We ran GGA-PBEsol on SrCaPbTiO6 [I-4] (-2.25% biaxial strain in the (001) plane) and found that its conduction-band effective mass is 0.43 m₀. We ran LDA on rhombohedral ScAl$_{5}$N$_{6}$ [R3] (under biaxial strain of +3% in the (11$\bar{2}$0) plane, other dimensions fixed) and found that its conduction-band effective mass is 0.31 m₀. When rhombohedral SrAl$_{2}$TiO$_{6}$ [R32] (P = 5 GPa) is calculated with GGA-PBEsol (remark: doubtful), the conduction-band effective mass is 2.74 m₀. We ran LDA on trigonal Sn$_{2}$PtS$_{5}$Se [P3m1] (uniaxial ε_[0001] = +1%, ε$_{⊥}$ = 0) and found that its conduction-band effective mass is 0.35 m₀. We ran AM05 on Ag2SnBr4Cl2 [I4/mmm] and found that its conduction-band effective mass is 0.31 m₀. When monoclinic InGa$_{3}$Al$_{2}$N$_{6}$ [Cm] (uniaxial ε_[010] = +2%, ε$_{⊥}$ = 0) is calculated with GGA-PBEsol, the conduction-band effective mass is 0.18 m₀. When TaGaS2Se2 [Pm, no. 6] is calculated with r²SCAN+D3(BJ), the conduction-band effective mass is 0.29 m₀. We ran LDA on tetragonal YInF$_{6}$ [P4/mmm] and found that its conduction-band effective mass is 0.56 m₀. We ran GGA-PBEsol on tetragonal KNaAl$_{2}$Te$_{4}$ [I422] and found that its conduction-band effective mass is 0.30 m₀. When orthorhombic SrZnOTe [Cmcm] is calculated with r²SCAN, the conduction-band effective mass is 0.37 m₀. When cubic strontium titanate is calculated with r²SCAN, the conduction-band effective mass is 0.62 m₀. When it is measured, the electron mass is 1.8 mₑ (roughly, a density-of-states mass, at light doping, below 9 K, from the electronic specific heat, on Nb-doped single crystals). When tetragonal BiSi$_{2}$NbO$_{8}$ [I$\bar{4}$m2] ([001] axis strained uniaxially by +1.5%) is calculated with GGA-PBEsol, the conduction-band effective mass is 1.27 m₀. We ran GGA-PBE on Li2SrSnS4 [I-42m] (remark: doubtful) and found that its conduction-band effective mass is 0.72 m₀. When monoclinic MgHfSi$_{2}$O$_{7}$ [C2] (under biaxial strain of +2.4% in the (010) plane, other dimensions fixed) is calculated with GGA-PBE, the conduction-band effective mass is 0.51 m₀. We ran GGA-PBE on tetragonal SrPbTi$_{2}$O$_{6}$ [I$\bar{4}$2m] and found that its conduction-band effective mass is 0.62 m₀. When rhombohedral Mg$_{3}$HgSeTe$_{3}$ [R3m] is calculated with revTPSS, the conduction-band effective mass is 0.12 m₀. When ScAl3B2N6 [P3m1] (at 16 GPa) is calculated with GGA-PBE, the conduction-band effective mass is 1.82 m₀. When trigonal In$_{2}$AlP$_{3}$ [P3m1] ([0001] axis strained uniaxially by +0.8%) is calculated with GGA-PBE, the conduction-band effective mass is 0.09 m₀. We ran LAK on monoclinic In$_{2}$GaAlO$_{6}$ [Cm] and found that its conduction-band effective mass is 0.26 m₀. We ran PW91 on YScInN3 [Imm2] and found that its conduction-band effective mass is 0.41 m₀. When ThGeO4 [I41/a] (+1.5% biaxial strain in the (001) plane) is calculated with r²SCAN+D3(BJ), the conduction-band effective mass is 0.65 m₀. When kalsilite (KAlSiO$_{4}$) [P6$_{3}$] is calculated with WC, the conduction-band effective mass is 0.49 m₀. We ran GGA-PBEsol on tetragonal InHF$_{2}$ [P4/mmm] and found that its conduction-band effective mass is 0.27 m₀. When wurtzite MgO [P63mc] (+3.6% shear strain between [1-100] and [0001]) is calculated with GGA-PBE, the conduction-band effective mass is 0.34 m₀. We ran PW91 on NaLi2F3 [P21/m] and found that its conduction-band effective mass is 0.74 m₀. We ran r²SCAN on Ga4AlP5 [R3m] (+2.25% shear strain between [11-20] and [1-100]) and found that its conduction-band effective mass is 0.36 m₀. When tetragonal SrPbZr$_{2}$O$_{6}$ [I$\bar{4}$2m] is calculated with r²SCAN (remark: doubtful), the conduction-band effective mass is 0.51 m₀. We ran LDA on monoclinic In$_{2}$Al$_{3}$BN$_{6}$ [Cm] and found that its conduction-band effective mass is 0.27 m₀. When hexagonal Cs$_{6}$S$_{2}$ICl [P$\bar{6}$m2] is calculated with LDA, the conduction-band effective mass is 0.36 m₀. We ran AM05 on CO2 [P6222] and found that its conduction-band effective mass is 1.16 m₀. We ran r²SCAN+D3(BJ) on CdI2-type magnesium chloride (+0.5% (0001) biaxial strain) and found that its conduction-band effective mass is 0.38 m₀. When Pb3ZrTi2O9 [P4/mmm] is calculated with GGA-PBEsol, the conduction-band effective mass is 0.72 m₀.